Q: What does r2SCAN give for an ultrathin sheet of ordered CrICl₀.₅Br₁.₅?
A: The magnetic moment is 0.75 μB/atom.

Task: estimate the PBEsol result for Co1 Fe6 Pt1 in #123 (+3% (110) biaxial strain, out-of-plane dimension fixed).
Answer: magnetic moment 2.31 μB/atom

Task: estimate the PBEsol result for Br10 K3 O1 Re2 in #139 (ε_[001] = -1%, uniaxial).
Answer: magnetic moment 0.19 μB/atom

Task: estimate the optB88-vdW result for Fe7Co in Cmmm.
Answer: magnetic moment 2.22 μB/atom

Q: What does r2SCAN give for Mo1 Se3 Y1 in #156 (biaxially strained by +1.2% in the (0001) plane)?
A: The magnetic moment is 0.43 μB/atom.

Task: estimate the r2SCAN result for Ba4Ni2In2O9 in Fmmm.
Answer: magnetic moment 0.00 μB/atom

Q: What does PBE give for Co4 Mn1 Ni3 in #115 (ε_[001] = +1%, uniaxial)?
A: The magnetic moment is 1.48 μB/atom.

Q: What does PBEsol give for Bi2 Fe1 O6 Sc1 in #146 (+2.25% shear deformation between [11-20] and [0001]) (remark: not the ground state)?
A: The magnetic moment is 0.50 μB/atom.

Q: What does LDA give for half-Heusler ErNiSb in #216 (biaxially strained by -0.75% in the (001) plane)?
A: The magnetic moment is 0.92 μB/atom.

Q: What does PBEsol give for B2 Mn5 Si1 in #140?
A: The magnetic moment is 0.86 μB/atom.
As measured, B2 Mn5 Si1 (I4/mcm) has a saturation moment per atom of 0.7664 μB (polycrystal, 5 K, SQUID magnetometry).

Task: estimate the PBE result for spinel ZnCr2S4 in Fd-3m (-2.4% biaxial strain in the (001) plane).
Answer: magnetic moment 0.86 μB/atom
Experiment gives unstrained ZnCr2S4 (Fd-3m) a saturation moment per atom of 0.8571 μB (single crystal, in a saturating field, 1.5 K, pulsed-field magnetisation).

Task: estimate the r2SCAN result for F1 Mn1 O3 Pb2 in #129.
Answer: magnetic moment 0.57 μB/atom